DFT results

ZrSeTe (R3m), sheet, 1 layer | PBE (remark: doubtful: it includes the strain energy of another functional's geometry) | E_f: -1.0 eV atom⁻¹
In4AlP5 (I-4), As substituting for P (next to 4 In), 1 in 15 | WC (remark: doubtful: it includes the strain energy of another functional's geometry) | substitutional energy: 0.0 eV
CdBeSeS (Pmm2), neutral Cu in an interstitial position, 32-atom cell | PBEsol | largest displacement of a host atom: 0.463 Å
chalcopyrite CdGeAs2 (I-42d) | HSE06 (remark: doubtful: the step to a band edge, which was taken from another method's bands, may not hold here) | calculated E_gap: 0.0 eV; vs expt.: band gap 0.57 eV
HfTiO4 (C2/m), (100) surface, 10.0 Å film | WC | electron affinity: 3.8 eV
InGaAlSb3 (indium gallium aluminum antimonide) (P3m1), neutral vacant Al site, 24-atom cell | LDA | calculated gap between the highest occupied and lowest unoccupied levels: 0.000 eV
Mg5PbS2Se4 (Cm) | r2SCAN | avg. distance from S to its 3 NNs: 2.446 Å
silver copper sulfide(010) surface (Cmcm), 13.4 Å film | LAK | electron affinity: 4.2 eV
face-centered cubic iridium | PW91 | near-Fermi-level density of states (DOS, window half-width ≈ 0.4 eV): 1.008 states/eV per atom | Voigt–Reuss–Hill shear modulus: 205.7 GPa | VRH-averaged elastic modulus E: 513.3 GPa | stiffness matrix element C11: 546.5 GPa | stiffness matrix element C12: 235.4 GPa | stiffness matrix element C44: 248.0 GPa; vs expt.: shear modulus 209.7 GPa, Young's modulus 528 GPa (fcc, 293 K), C11 580 GPa (single crystal, 300 K), C12 242 GPa (fcc, 298 K), C44 270 GPa (0 K)
HfSnS4 (Imma), (110) surface, 10.3 Å film | PBE0@PBE | electron affinity: 4.5 eV
Pd (Fm-3m) | PBE | mean atomic volume: 15 Å³ per atom; vs expt.: volume 14.71 Å³/atom (diffraction)
2H-MoTe2 (P63/mmc), neutral Te interstitial, 24-atom cell | LDA (remark: doubtful) | total magnetic moment per cell: 0.002 Bohr magnetons | maximum site-projected spin moment: 0.000 Bohr magnetons